Relaxed structures from a DFT study of SiGe (F-43m) with Cd on 3.12% of the Si sites (7.3×10²⁰ cm⁻³); ordered alloy, periodic array of neutral dopants, at the undoped r2SCAN lattice

They can include metastable forms, forms that only their symmetry keeps from distorting, and reference structures, such as a clean host or a free molecule. Many lattices were held, and may come from another functional.

A doped cell (1 Cd, 32 Ge and 31 Si atoms), relaxed in r2SCAN on the undoped crystal's lattice:
64
Lattice="11.0936 0 0 0 11.0936 0 0 0 11.0936" pbc="T T T"
Ge 11.092 0.002 0.002
Ge 8.316 2.778 0.007
Ge 5.551 5.542 0.007
Ge 2.775 8.318 0.002
Si 1.384 1.39 1.39
Si 6.922 1.371 1.371
Si 4.144 4.149 1.371
Si 9.723 4.171 1.371
Si 1.389 6.93 1.39
Si 6.945 6.949 1.371
Si 4.164 9.705 1.39
Si 9.703 9.709 1.39
Ge 5.465 2.692 2.692
Ge 8.402 5.628 2.692
Ge 8.316 0.007 2.778
Ge 11.087 2.778 2.778
Ge 2.78 5.542 2.778
Ge 0.014 8.335 2.772
Ge 5.551 8.314 2.778
Ge 2.759 11.079 2.772
Si 4.144 1.371 4.149
Si 9.723 6.949 4.149
Si 9.723 1.371 4.171
Si 1.387 4.16 4.16
Cd 6.933 4.16 4.16
Si 4.144 6.949 4.171
Si 1.387 9.707 4.16
Si 6.933 9.707 4.16
Ge 5.551 0.007 5.542
Ge 2.78 2.778 5.542
Ge 11.087 5.542 5.542
Ge 2.759 8.335 5.548
Ge 8.316 8.314 5.542
Ge 0.014 11.079 5.548
Ge 8.402 2.692 5.628
Ge 5.465 5.628 5.628
Si 1.389 1.39 6.93
Si 6.945 1.371 6.949
Si 9.723 4.149 6.949
Si 4.144 4.171 6.949
Si 1.384 6.93 6.93
Si 6.922 6.949 6.949
Si 4.164 9.709 6.93
Si 9.703 9.705 6.93
Ge 2.775 0.002 8.318
Ge 0.014 2.772 8.335
Ge 5.551 2.778 8.314
Ge 2.759 5.548 8.335
Ge 8.316 5.542 8.314
Ge 5.545 8.335 8.335
Ge 11.092 8.318 8.318
Ge 8.322 11.079 8.335
Si 4.164 1.39 9.705
Si 9.703 1.39 9.709
Si 1.387 4.16 9.707
Si 6.933 4.16 9.707
Si 4.164 6.93 9.709
Si 9.703 6.93 9.705
Si 1.387 9.707 9.707
Si 6.933 9.707 9.707
Ge 2.759 2.772 11.079
Ge 0.014 5.548 11.079
Ge 8.322 8.335 11.079
Ge 5.545 11.079 11.079
